Simulation summary

| compound | space group | case | measured | theory | result |
|---|---|---|---|---|---|
| sodium gallate | Pnma, #62 | - | - | r2SCAN+rVV10 | shear modulus G 41 GPa; E 106 GPa |
| LiRh4In5 | C2/m | - | - | r2SCAN+rVV10 | crystallographic density Dx 10.06 g/cm³; signed distance to the hull of all other phases (positive above) 14 meV/atom; cohesion energy 4.32 eV per atom; D(EF) 0.28 per eV per atom |
| Nb12Sb7Te21 | R3m | - | - | r2SCAN+rVV10 | bulk modulus K 101 GPa |
| Co4GaGeAs2(111) surface | Pm, #6 | - | - | r2SCAN+rVV10 | γ_surf 1.81 J m-2 |
| Sc3Pt5Bi4 | P-43m, #215 | - | - | r2SCAN+rVV10 | net spin moment 0.06 μB/atom |
| Ti3B20O6N20(0001) surface | P1, #1 | - | - | r2SCAN | γ_surf 0.06 J m-2 |
| BaBeHF3 | Pnma, #62 | - | - | HSE06 | calculated minimum direct band gap 7.44 eV |
| MoN2 | P63/mmc | (0001) surface | - | r2SCAN+rVV10 | γ_surf 2.49 J m-2 |
| cubic perovskite BaCrO3 | Pm-3m | - | - | r2SCAN | bulk modulus K 180 GPa |
| alpha-bismuth oxide | P21/c, #14 | - | volume 16.47 Å³/atom (diffraction) | r2SCAN | volume 16.7 Å3/atom |
| actinium oxide | Pnma, #62 | - | - | HSE06 | calculated VBM–CBM gap 3.81 eV |
| double perovskite Ba2MgMoO6 | - | - | - | r2SCAN | crystallographic density Dx 6.14 g/cm³; signed distance to the hull of all other phases (positive above) -38 meV/atom; cohesion energy 5.74 eV per atom |
| CsPtGa2 | R-3m | - | - | r2SCAN | heat of formation -0.49 eV per atom |
| La3Co4Si2B2I | I-4m2 | - | - | r2SCAN | volume 18.7 Å3/atom |
| Ba2ZnP2 | Ibam | (110) surface | - | r2SCAN | γ_surf 0.52 J m-2 |
| Pt4CuAl | P21/m | - | - | r2SCAN | heat of formation -0.52 eV per atom |